First-principles data

Q: What does SG4 give for Cu2HgGeSe2Te2 [Amm2] (remark: doubtful: it includes the strain energy of another functional's geometry)?
A: The formation energy is -0.12 eV atom⁻¹.

Task: estimate the r²SCAN result for ZrS [P6₃mc, no. 186].
Answer: formation energy -1.32 eV atom⁻¹

Q: What does PET-MAD-S 1.6 (machine-learned potential) give for GaIr [R3̄m, no. 166]?
A: The formation energy is -0.40 eV atom⁻¹.
Experiment gives GaIr (Pm-3m) a formation enthalpy of -86.6 kJ/mol, or -0.449 eV per atom (give or take 0.019, by direct synthesis calorimetry).

Q: What does GGA-PBEsol give for Ni₂NbZrSi₄ [P4mm, no. 99]?
A: The formation energy is -0.70 eV atom⁻¹.

Q: What does PET-OMat-S (machine-learned potential) give for In₅Co₄Mn [P4/mmm, no. 123]?
A: The formation energy is 0.15 eV atom⁻¹.

Q: What does PBEsol+D3 give for HgK₂Se₂ [C2/m, no. 12] (remark: doubtful: it includes the strain energy of another functional's geometry)?
A: The formation energy is -0.81 eV atom⁻¹.

Q: What does vdW-DF-cx give for CaLaCo4As4 [P4/mmm]?
A: The formation energy is -0.65 eV atom⁻¹.

Q: What does MACE-MPA-0 (machine-learned potential) give for Al₄In₂YTb [P4/mmm, no. 123]?
A: The formation energy is -0.39 eV atom⁻¹.